DFT results

WSeTe, nanosheet; WC (remark: doubtful); electron affinity: 4.0 eV
MnCdTe<sub>2</sub> (Pmmm, no. 47); LAK; maximum local spin moment: 4.323 μB
full-Heusler SnMnNi<sub>2</sub>; DFT (LDA); net spin moment: 1.0 μB/atom; vs lab value: saturation moment per atom = 1 μB (L2_1 Heusler, 3 K, SQUID M(H) extrapolated from 7 T)
Ba2ZrTiO6 (Fm-3m), at 7.5 GPa; DFT-HSE06; computed minimum direct band gap: 3.940 eV
AlYO<sub>3</sub> (R3m, no. 160); PBE+D3(BJ); E<sub>form</sub>: -2.7 eV per atom; vs lab value: AlYO3 (perovskite, Pnma): formation enthalpy = -1813.4 kJ/mol (298 K)
Sn<sub>2</sub>Cu<sub>3</sub>Ni<sub>3</sub> (Pm, no. 6), +1.5% biaxial strain in the (001) plane; PET-OMat-S (machine-learned potential); strain energy: 4.101 meV per atom; average in-plane stress (σ<sub>xx</sub> + σ<sub>yy</sub>)/2 (tensile > 0): 3.122 GPa
CoRh (P-3m1, no. 164); DFT-PBEsol (remark: doubtful: it includes the strain energy of another functional's geometry); E<sub>form</sub>: 0.1 eV per atom
CoMgO<sub>2</sub> (Pmn2<sub>1</sub>, no. 31); PET-OMat-S (machine-learned potential); bulk modulus: 124 GPa
Al<sub>2</sub>Ba<sub>3</sub>Si<sub>2</sub> (Immm, no. 71), +3% biaxial strain in the (010) plane; DFT-r2SCAN; DOS within ~0.2 eV of E<sub>F</sub>: 0.402 states/eV per atom
ordered Hg<sub>0.5</sub>Zn<sub>0.5</sub>Se (P3m1, no. 156), at 1 GPa; DFT-PBE; dilatation ΔV/V: -1.968 %
V<sub>2</sub>Zr (Fd-3m, no. 227), on the lattice of ZrFe2; DFT-PBEsol; wavenumber of the lowest-lying optical phonon at the Brillouin zone centre (negative if imaginary): 187.4 cm⁻¹
ZnBeSe<sub>2</sub> (P3m1, no. 156), +1.5% shear strain between [1-100] and [0001]; TASK; computed minimum direct band gap: 3.909 eV
Tl3Br2I (P-6m2), -0.5% uniaxial strain along [0001]; DFT-PBEsol (remark: without LO-TO splitting); maximum zone-center phonon frequency (no LO-TO splitting): 111 cm⁻¹
Pb<sub>2</sub>Lu<sub>2</sub>O<sub>7</sub> (Fd-3m, no. 227); DFT-PBE; E<sub>form</sub>: -2.0 eV per atom
CoIr<sub>2</sub>Ru<sub>3</sub> (P-3m1, no. 164), +1.5% uniaxial strain along [0001], other dimensions held; DFT-PBE; DOS within ~0.2 eV of E<sub>F</sub>: 1.075 states/eV per atom; spin polarisation near the Fermi level: -9.52 %; maximum local spin moment: 1.374 μB
GaNbP (P-62m, no. 189); DFT-PBEsol; E<sub>form</sub>: -0.4 eV per atom
wurtzite InN (P6<sub>3</sub>mc, no. 186); DFT-PBEsol; a-axis length: 3.539 angstrom; c lattice constant: 5.716 angstrom; ρ<sub>calc</sub>: 6.902 g/cc; mean nearest-neighbor separation: 2.157 angstrom; vs lab value: a = 3.548 Å (wurtzite, 298 K), density = 6.88 g/cm³
MgSiNSb (P3m1, no. 156); SevenNet-0+D3(BJ) (machine-learned potential) (remark: doubtful: it relaxed to a cell whose proportions differ from the given one's by over 8%); mean atomic volume: 19 Å³/atom
Ag<sub>3</sub>PTe<sub>4</sub> (I-42m, no. 121); HSEsol; computed minimum direct band gap: 0.492 eV
PdLi (P-6m2, no. 187); PET-OMAD-S (machine-learned potential); wavenumber of the lowest-lying optical phonon at the Brillouin zone centre (negative if imaginary): 189.4 cm⁻¹
GaB<sub>3</sub>P<sub>4</sub> (P-43m, no. 215); PET-MAD-S 1.6 (machine-learned potential); G<sub>Hill</sub>: 111.5 GPa; Young's modulus (Voigt–Reuss–Hill average): 264.7 GPa; elastic stiffness c11: 255.8 GPa; elastic stiffness c12: 83.51 GPa; elastic stiffness c44: 132.5 GPa; Hill-averaged Poisson ratio: 0.187
GdFe4P12 (Im-3); PBE+U; mean atomic volume: 14 Å³/atom; vs lab value: volume = 13.93 Å³/atom (diffraction)
cubic ZrPbO<sub>3</sub> (Pm-3m, no. 221), started as Pm-3m; DFT-PBE; a-axis length: 4.177 angstrom; ρ<sub>calc</sub>: 7.893 g/cc; mean nearest-neighbor separation: 2.262 angstrom; minimum nearest-neighbour distance for Pb: 2.954 angstrom; vs lab value: a = 4.16 Å (cubic perovskite, paraelectric, 523 K), density = 7.9826 g/cm³ (cubic perovskite, 520 K, X-ray density from lattice constant)
MgZnO2 (R-3m), +0.8% biaxial strain in the (0001) plane; DFT-PBE; computed E<sub>gap</sub>: 2.6 eV; vs lab value: Mg0.5Zn0.5O (alloy): band gap = 4.5 eV (film)